DFT results

formula & symmetry & system & functional & remark & result & measured \\
\hline
Fe3Ni2 & Pmna & - & PBEsol+SOC & - & density of states within about 0.2 eV of the Fermi energy 0.953 states/eV per atom; maximum site-projected spin moment 2.531 Bohr magnetons; highest atom-resolved orbital moment m$_L$ in absolute value 0.046 Bohr magnetons & Fe0.6Ni0.4 (alloy, Fm-3m): ordered moment 2.44 μB (polycrystal, for Fe, 298 K, disordered, neutron scattering) \\
TaAlPb$_2$O$_6$ & Fm$\bar{3}$m & neutral vacant Pb site, 30-atom supercell, referenced to the pure elements & r2SCAN & - & defect formation enthalpy ΔH$_f$ 4.52 eV & - \\
PtY$_2$Te & R3m & (11$\bar{2}$0) surface plane, 12.4 Å thin film & HSE06 & - & workfunction 3.31 eV & - \\
Sr4SbBr5 & C2/m & neutral Sr vacancy (next to 4 Br and 2 Sb), 30-atom cell, from the pure elements & PBEsol+D3(BJ) & doubtful: it includes the strain energy of another functional's geometry & defect formation enthalpy ΔH$_f$ 4.52 eV & - \\
PdPt$_2$Se$_6$ & P$\bar{3}$1m & two-dimensional crystal, layer count 1 & PBEsol & - & conduction band minimum below the vacuum level 4.56 eV & - \\
TlKI$_2$ & C2/m & - & M08-SO & - & calculated band gap 5.27 eV & - \\
TeP2O6Cl2 & P-3 & - & rev-vdW-DF2 & doubtful: two programs disagree under rev-vdW-DF2 & directional harmonic mean hole mass ⟨1/m$_h$*⟩⁻¹ 3.973 m_0 & - \\
BeBaPH & P3m1 & - & HSE06 & - & calculated band gap 2.12 eV & - \\
NaH$_2$S$_2$O$_4$ & C2 & Se-on-S substitution (2-fold site), substitution level 1/8 & PBEsol & doubtful: the cell isn't fully relaxed & substitution energy 0.24 eV & - \\
Nb$_3$Ti$_2$N$_5$ & C2/m & (001) surface plane, 9.7 Å thin film & r²SCAN+D3(BJ)-ATM & - & density of states within about 0.2 eV of the Fermi energy 0.363 states/eV per atom & - \\
Ta2BP & P63/mmc & (11-20) surface, 6.6 Å film & PET-OMAD-S (machine-learned potential) & - & surface energy 3.11 J m-2 & - \\
Zr$_2$N$_2$O & C2/m & - & r2SCAN & - & formation energy per atom -2.41 eV per atom & - \\
Ga$_2$BAs$_3$ & I$\bar{4}$m2 & neutral vacant Ga site, 54-atom supercell, referenced to the pure elements & LDA & doubtful: it includes the strain energy of another functional's geometry & defect formation enthalpy ΔH$_f$ 2.18 eV & - \\
Cu$_2$ScSi & Cmcm & (001) surface plane, 12.6 Å thin film & LDA & doubtful: it includes the strain energy of another functional's geometry & surface energy 2.00 J m-2 & - \\
BiSbIn$_2$O$_6$ & R3 & - & r2SCAN & - & electron effective mass 0.89 m_0 & - \\
Y$_2$CI$_2$ & R$\bar{3}$m & Ge-on-C substitution, substitution level 1/7 & rVV10 & - & substitution energy -0.39 eV & - \\
Ti$_2$HfN$_3$ & P$\bar{1}$ & neutral H interstitial, supercell size: 24 atoms & r2SCAN & - & largest host-atom relaxation distance 0.160 Å & - \\
Co$_2$LaSiN & Cmcm & - & r2SCAN & - & calculated band gap 0.00 eV & - \\
double perovskite La$_2$MgGeO$_6$ & - & Li-on-Ge substitution, substitution level 1/4 & r²SCAN+rVV10 & - & total spin moment per cell 3 Bohr magnetons; maximum site-projected spin moment 0.379 Bohr magnetons & - \\
ZnCdMg$_4$O$_6$ & C2/m & neutral Zn-on-Mg antisite defect (site 1 of 2), 24-atom supercell, referenced to the pure elements & LDA & doubtful: it includes the strain energy of another functional's geometry & defect formation enthalpy ΔH$_f$ 2.69 eV & - \\
YScSb2 & P-3m1 & neutral Sb interstitial, 36-atom cell & r2SCAN & - & density of states within about 0.4 eV of the Fermi energy 0.243 states/eV per atom & - \\
Co$_2$IrSc$_4$ & R$\bar{3}$m & neutral Ir-on-Sc antisite defect (11-fold site), 28-atom supercell, referenced to the pure elements & MACE-MPA-0 (machine-learned potential) & - & defect formation enthalpy ΔH$_f$ 0.29 eV & - \\
GaIr$_2$Mg$_2$ & P4/mbm & neutral vacant Mg site, 40-atom supercell, referenced to the pure elements & vdW-DF-C09 & doubtful: it includes the strain energy of another functional's geometry & defect formation enthalpy ΔH$_f$ 2.77 eV & - \\
NiMnBaP$_2$ & I$\bar{4}$m2 & Cd-on-Mn substitution, substitution level 1/5 & r2SCAN & - & substitution energy 1.69 eV & - \\
ScVO$_4$ (scandium vanadate) & P2/c & - & PBEsol & without LO-TO splitting & highest-frequency Γ mode without LO–TO splitting 847 cm-1 & ScVO4 (I41/a): highest zone-centre phonon 826.1 cm⁻¹ (powder, Raman) \\
AuCaAs & P6$_3$mc & (11$\bar{2}$0) surface plane, 11.0 Å thin film & HISS & - & ionization potential (IP) 4.30 eV & - \\
MnSc$_2$TeO$_8$ & Cmmm & neutral Mn-on-Sc antisite defect, supercell size: 24 atoms & evGW0@r²SCAN & - & calculated maximum gap around the Fermi energy 1.082 eV; calculated HOMO-LUMO gap 1.082 eV & - \\
BiAgBaSe$_3$ & P2$_1$/m & (010) surface plane, 8.5 Å thin film & HSE06 & - & surface energy 0.40 J m-2 & - \\
Cs2TiSb2 & Ibam & neutral Cs vacancy, 30-atom cell, from the pure elements & TM & doubtful: it includes the strain energy of another functional's geometry & defect formation enthalpy ΔH$_f$ 2.03 eV & - \\
Al$_2$InAs$_3$ & Cc & Pb-on-Al substitution (site 1 of 2), substitution level 1/12 & LDA & - & calculated maximum gap around the Fermi energy 0.507 eV; calculated HOMO-LUMO gap 0.000 eV & - \\
Zn$_4$Cd$_2$Be$_6$Te$_{11}$Br & Cm & intermediate defect pair & r²SCAN0 & doubtful & calculated maximum gap around the Fermi energy 2.413 eV & - \\
Ti2In5 & P4/mbm & Sn substituting for Ti, 1 in 8 & r2SCAN & - & substitution energy 1.80 eV & - \\